HSE06 predicts that beta-magnesium diphosphate (C2/m) (remark: without LO-TO splitting) has a highest zone-center phonon of 1158 cm-1.
PBEsol gives Ga2NSb (Pmc2_1) (+1.2% uniaxial strain along [100]) (remark: without LO-TO splitting) a highest zone-center phonon of 561 cm-1.
PBEsol gives TiNb2RuN4 (P-3m1) (remark: without LO-TO splitting) a highest zone-center phonon of 594 cm-1.
r2SCAN+D4 gives SiO2 (silicon dioxide) (Cc) (+1.6% biaxial strain in the (010) plane) (remark: without LO-TO splitting) a highest zone-center phonon of 1252 cm-1. Experimentally, unstrained SiO2 (rutile (stishovite), P42/mnm) has a highest zone-centre phonon of 967 cm⁻¹ (Raman scattering).
r2SCAN gives wurtzite indium(III) arsenide (remark: without LO-TO splitting) a highest zone-center phonon of 212 cm-1. Experimentally, InAs (P63mc) has a highest zone-centre phonon of 217.2 cm⁻¹ (nanostructure, 78 K, Raman scattering).
PBEsol gives SrCa3Ag6In2 (R3m) (remark: without LO-TO splitting) a highest zone-center phonon of 183 cm-1.
HSE06 gives PbSi4C (Imm2) (remark: without LO-TO splitting) a highest zone-center phonon of 664 cm-1.
MACE-MPA-0+D3(BJ) (machine-learned potential) gives PH4Br (phosphonium bromide) (P4/nmm) (+1.5% shear strain between [100] and [001]) (remark: without LO-TO splitting) a highest zone-center phonon of 2310 cm-1.
PBEsol gives ZrNbAs (I4/mmm) (+1.6% biaxial strain in the (001) plane) (remark: without LO-TO splitting) a highest zone-center phonon of 270 cm-1.
PBEsol gives Zr2VAl3 (R-3m) (remark: without LO-TO splitting) a highest zone-center phonon of 466 cm-1.
PBEsol gives In3GaAs3Sb (R3m) (remark: without LO-TO splitting) a highest zone-center phonon of 244 cm-1.
r2SCAN gives Al3Ru2 (P-3m1) (remark: without LO-TO splitting) a highest zone-center phonon of 371 cm-1.
HSE06+D3 gives Bi4As2Se3 (P-3m1) (remark: without LO-TO splitting) a highest zone-center phonon of 185 cm-1.
SevenNet-0 (machine-learned potential) predicts that V5Mo3 (Cmmm) (remark: doubtful: it relaxed to a cell whose proportions differ from the given one's by over 8%; without LO-TO splitting) has a highest zone-center phonon of 259 cm-1.
PBEsol gives AlBP2 (P-4m2) (-1% biaxial strain in the (001) plane) (remark: without LO-TO splitting) a highest zone-center phonon of 675 cm-1.
r2SCAN+D3(BJ) predicts that Ca3Sb2S4Te2 (R-3m) (+1.5% biaxial strain in the (0001) plane, other dimensions held) (remark: without LO-TO splitting) has a highest zone-center phonon of 308 cm-1.